crystal & symmetry & case & method & remark & mean atomic volume [Å^3/atom] & measured \\
\hline
Lu2Y2GaN5 & R-3m & - & HSE06 hybrid DFT & - & 13.0 & - \\
PdAg & Pmmn & - & HSE06 hybrid DFT & - & 16.2 & - \\
ScAlRu2 & Fm-3m & - & revTPSS & - & 14.7 & - \\
C15 NbCr2 & Fd-3m & -1.6% [001] uniaxial strain & MS-B86bl & - & 13.6 & unstrained NbCr2 (Fd-3m): volume = 14.13 Å³/atom (diffraction) \\
TiV2Rh9 & P-3m1 & - & MACE-MPA-0 (machine-learned potential) & - & 14.1 & - \\
CaGe2Si2 & P6_3/mmc & - & DFT-LDA & - & 19.4 & - \\
Rb2SeO2F4 & I4/mmm & - & HSE06 hybrid DFT & - & 18.3 & - \\
TiNH & F-43m & - & B1WC & - & 8.2 & - \\
rocksalt GaTe & Fm-3m & +2.25% isotropic strain within the (001) plane & optPBE-vdW & - & 27.4 & unstrained GaTe (C2/m): volume = 29.94 Å³/atom (diffraction) \\
Hg4SSeTe2 & I-42m & -2.4% [110] uniaxial strain & optB88-vdW & - & 32.3 & - \\
Ag2B2SeS3 & P1 & - & HSE06 hybrid DFT & doubtful: it relaxed to a cell whose proportions differ from the given one's by over 8% & 22.3 & - \\
AgAl2O3Br & Cm & - & r2SCAN meta-GGA & - & 15.1 & - \\
Cd6Se3TeS2 & P31m & - & HISS & - & 28.2 & - \\
V2Mn & I4/mmm & -0.5% biaxial strain in the (110) plane & PET-OMat-S (machine-learned potential) & - & 12.3 & - \\
LaOH & R-3m & - & r2SCAN meta-GGA & - & 15.7 & - \\
CsRbK2I4 & P2/m & - & r²SCAN+D3(BJ)-ATM & - & 48.3 & - \\